| Crystal | Symmetry | System | Theory | Remark | Result | experiment |
|---|---|---|---|---|---|---|
| AgHgN | P-6m2 | - | DFT (LDA) | - | volume 17.8 Å3/atom | - |
| Sr2Ni2O5 | P4/mmm | - | DFT-PBE | - | volume 12.5 Å3/atom | - |
| HfSiO4 | P-42_1m | under an applied pressure of 10 GPa | WC | - | hole eff. mass (directional harmonic avg.) 2.091 m₀ | - |
| KCu2TaSe4 | Ama2 | (010) in-plane biaxial strain of +2% | DFT (r2SCAN) | - | unit-cell edge length a 7.902 Å; lattice constant b 18.83 Å; cell length c 5.791 Å; mass density 5.110 g/cm^3; mean distance to the closest neighbouring atom 2.555 Å; minimum first-shell coordination distance d_min of K 3.440 Å | KCu2TaSe4 (Ama2): a = 7.662, b = 18.829, c = 5.66 Å (diffraction, on the paper's own axes) |
| A15 Cr3Si | - | under an applied pressure of 16 GPa | SCAN | - | electronic density of states near the Fermi level (within about 0.2 eV) 0.593 states/eV per atom | - |
| NbSnS3Se | P3m1 | - | DFT-PBE | doubtful: it includes the strain energy of another functional's geometry | E_f -0.57 eV per atom | - |
| In5PAs4 | I-4m2 | (001) in-plane biaxial strain of +4.5% | GFN1-xTB (tight binding) | - | strain-induced change in total energy 16.13 meV/atom; mean in-plane stress σ∥ (positive = tensile) 2.016 GPa | - |
| H4MnO2Br2 | C2/m | uniaxial [010] strain of +2% | DFT (r2SCAN) | not the ground state | largest atomic spin magnetic moment 4.545 Bohr magnetons; strain-induced change in total energy 0.270 meV/atom; uniaxial normal stress (compression negative) 0.398 GPa | - |